First-principles data

Formula, Symmetry, System, Functional, Remark, Volume [Å³/atom], observed
Mo3Nb7, C2/m, -, SevenNet-l3i5 (machine-learned potential), -, 17.6, -
AgSbS16F6, C2/c, under 0.5 GPa, PET-OMAD-S+D3(BJ) (machine-learned potential), -, 19.2, AgSbS16F6 (C2/c) at ambient pressure: volume 21.92 Å³/atom (diffraction)
Mg7S5Se2, R-3m, -0.8% (0001) biaxial strain, DFT (r2SCAN), -, 18.1, -
Pt3Cu4, R3m, -1.5% biaxial strain in the (10-10) plane, EAM (force field), -, 12.8, -
Bi2RuTiO6, R-3m, under 4.5 GPa, DFT (PBEsol), -, 12.0, -
Ag4CuIn3, P3m1, -0.8% biaxial strain in the (11-20) plane, DFT (PBEsol), -, 18.2, -
NiPbH6, R-3m, +2.4% (10-10) biaxial strain, hybrid DFT (HSE06), -, 9.4, -
Ni2InSn3, Pn-3m, -, DFT (r2SCAN), -, 19.8, -
Co3Pd5, P4/mmm, -, DFT (r2SCAN), -, 13.6, -
NbV4Ir, F-43m, -, PET-OMat-S (machine-learned potential), -, 14.3, -
Sr2ZnO2I2, C2/m, -, DFT (r2SCAN), -, 25.1, -
LiAlO2, P63/mmc, -, WC, -, 10.0, "LiAlO2 (P41212): volume 10.43 Å³/atom (345 K, diffraction)"
KLiWO4, I-4, -, hybrid DFT (HSE06), -, 19.5, -
Y3ScO6, R3, -, CHGNet 0.3.0 (machine-learned potential), -, 14.1, -
ordered PbSi0.25Ge0.75, Pmm2, -, DFT (r2SCAN), -, 30.2, -
SbNS2Cl6, Immm, -, r2SCAN+D3(BJ), -, 25.3, volume 26.22 Å³/atom (diffraction)
SnCdGe2As4, P1, -, PET-OMat-S (machine-learned potential), -, 26.8, -
B2 CoFe, Pm-3m, +3% (110) biaxial strain, DFT (LDA), -, 11.0, unstrained CoFe (Pm-3m): volume 11.66 Å³/atom (diffraction)
InSb, Cmcm, -, PET-MAD-S 1.6 (machine-learned potential), -, 28.5, InSb (F-43m): volume 33.85 Å³/atom (diffraction)
LiLa2AuO2S2, P-4m2, -, hybrid DFT (HSE06), -, 18.0, -
ZrNb3Se8, R-3m, +2.4% biaxial strain in the (0001) plane, GFN1-xTB (tight binding), doubtful: it relaxed to a cell whose proportions differ from the given one's by over 8%, 20.0, -
ZnCdGe2P2As2, C2, -, CHGNet 0.3.0 (machine-learned potential), -, 23.4, -
Fe3Ni, P4/mmm, -, MACE-MPA-0 (machine-learned potential), -, 11.8, -
rock-salt YN, Fm-3m, -, DFT (PBEsol), -, 14.3, volume 14.50 Å³/atom (diffraction)